* cubic perovskite CsCdBr3 (Pm-3m): LDA (VWN) theoretical minimum direct band gap 0.949 eV; vs expt.: CsCdBr3 (P63/mmc): optical gap = 4.1 eV (experimental value quoted from earlier work)
* wurtzite ZnO (P63mc), -1% biaxial strain in the (0001) plane: HSE06@PBE theoretical minimum direct band gap 2.576 eV; vs expt.: unstrained ZnO (wurtzite, P63mc): band gap = 3.35 eV (300 K, direct)
* ordered Ga0.5Al0.5N (P4/mmm), biaxial ε_∥ = +1.2%, (001) plane: PBE+D3 theoretical minimum direct band gap 1.907 eV
* CdPbS2 (P-4m2): HSE06@PBE theoretical minimum direct band gap 1.976 eV
* rhombohedral GeTe, +2% equibiaxial strain in (0001), other strain components zero: B3LYP theoretical minimum direct band gap 1.657 eV
* ordered Ga0.25Al0.75Sb (P-4m2): PBE+D3(BJ) theoretical minimum direct band gap 0.909 eV
* wurtzite BN, +2% equibiaxial strain in (10-10), other strain components zero: LDA theoretical minimum direct band gap 7.888 eV; vs expt.: BN (hexagonal (h-BN), P63/mmc): smallest direct gap = 6.4 eV (film, 300 K, photocurrent spectroscopy)
* AlBP2 (P-4m2): HSEsol theoretical minimum direct band gap 1.373 eV